According to DFT-LDA, hexagonal ZrMo₂N₃ [P6₃22] has an atomic volume of 10.3 Å^3/atom. At the PET-MAD-S 1.6+D3(BJ) (machine-learned potential) level, orthorhombic HfSnS₄ [Imma] shows an atomic volume of 22.9 Å^3/atom. At the r2SCAN meta-GGA level, cubic PaS₂ [Fm-3m] shows an atomic volume of 23.1 Å^3/atom. According to PET-OMat-S (machine-learned potential), Sr2H2BrCl [P4mm] has an atomic volume of 21.3 Å^3/atom. At the SevenNet-l3i5 (machine-learned potential) level, FeCoB2 [Amm2] shows an atomic volume of 7.9 Å^3/atom. At the r2SCAN+D3(BJ) level, monoclinic WMoS₂Te₂ [Cm] shows an atomic volume of 22.1 Å^3/atom. According to PET-OMAD-S (machine-learned potential), B3 BeS has an atomic volume of 14.2 Å^3/atom. Experimentally, BN (F-43m) has a volume of 5.91 Å³/atom (diffraction). At the SevenNet-0 (machine-learned potential) level, BN [F-43m] shows an atomic volume of 5.9 Å^3/atom. According to r2SCAN+rVV10, cubic FeCoMn₂ [F-43m] (remark: doubtful) has an atomic volume of 12.9 Å^3/atom. At the MACE-MPA-0 (machine-learned potential) level, GaAl3B2As6 [P1] shows an atomic volume of 20.3 Å^3/atom. At the PET-OMAD-S+D3(BJ) (machine-learned potential) level, orthorhombic B₄Al₄P₆SbAs [Imm2] shows an atomic volume of 16.3 Å^3/atom. According to EAM (force field), tetragonal CoNiAl₂ [P4/mmm] has an atomic volume of 11.6 Å^3/atom. According to DFT (PBE), tetragonal Zr₂CN [P4/mmm] has an atomic volume of 12.6 Å^3/atom. In the lab, MnAlGe (P4/nmm) shows a volume of 15.15 Å³/atom (diffraction). At the MACE-MPA-0 (machine-learned potential) level, Cu2Sb-type MnAlGe [P4/nmm] shows an atomic volume of 14.7 Å^3/atom. According to r2SCAN meta-GGA, trigonal ordered AlAs₀.₅Sb₀.₅ [P3m1] has an atomic volume of 26.1 Å^3/atom. In the lab, CdBiS2Cl (Pnma) shows a volume of 23.76 Å³/atom (293 K, diffraction). According to DFT (PBEsol), CdBiS2Cl [Pnma] has an atomic volume of 23.1 Å^3/atom. In the lab, NbAs (I41md) shows a volume of 17.39 Å³/atom (diffraction). At the PET-OMAD-S (machine-learned potential) level, tetragonal NbAs [I4₁md] shows an atomic volume of 17.2 Å^3/atom. At the DFT (PBE) level, orthorhombic Ti₂NbN₃ [Immm] shows an atomic volume of 10.0 Å^3/atom. Experimentally, Ge (Fd-3m) has a volume of 22.64 Å³/atom (298 K, diffraction). According to PET-OMat-S (machine-learned potential), Ge-I has an atomic volume of 24.0 Å^3/atom. In experiments on CuAlSe2 (I-42d), the volume is 21.54 Å³/atom (diffraction). According to vdW-DF-C09, chalcopyrite CuAlSe₂ has an atomic volume of 22.0 Å^3/atom. When Nb4N5 (I4/m) is measured, the volume is 11.28 Å³/atom (diffraction). According to DFT (PBE), tetragonal Nb₄N₅ [I4/m] has an atomic volume of 11.3 Å^3/atom. According to SevenNet-l3i5 (machine-learned potential), ZrTiGeSi3 [C2] has an atomic volume of 15.8 Å^3/atom. According to DFT (PBEsol), tetragonal ordered Zr₀.₅Ti₀.₅O₂ [I-4m2] has an atomic volume of 12.7 Å^3/atom. At the DFT (PBE) level, orthorhombic ordered Sn₀.₅Ge₀.₅ [Fmmm] shows an atomic volume of 24.0 Å^3/atom. According to PET-OMAD-S+D3(BJ) (machine-learned potential), monoclinic ordered Mg₀.₇₅Zn₀.₂₅O [C2/m] has an atomic volume of 9.2 Å^3/atom. At the RPBE level, orthorhombic Ni₂InSb [Pmn2₁] shows an atomic volume of 17.6 Å^3/atom. According to MACE-MPA-0 (machine-learned potential), CaEu [P-6m2] has an atomic volume of 42.8 Å^3/atom. According to PET-MAD-S 1.6 (machine-learned potential), cubic ordered AlSb₀.₇₅As₀.₂₅ [P-43m] has an atomic volume of 27.8 Å^3/atom. According to DFT (PBE), In3Al2P5 [Imm2] has an atomic volume of 24.0 Å^3/atom. At the PET-OMat-S (machine-learned potential) level, rhombohedral InAlO₃ [R3c] shows an atomic volume of 10.5 Å^3/atom. At the r2SCAN meta-GGA level, tetragonal CsTeO₄ [I4₁/amd] shows an atomic volume of 22.0 Å^3/atom. At the DFT (PBE) level, tetragonal Na₃AsS₄ [P-42₁c] shows an atomic volume of 22.7 Å^3/atom.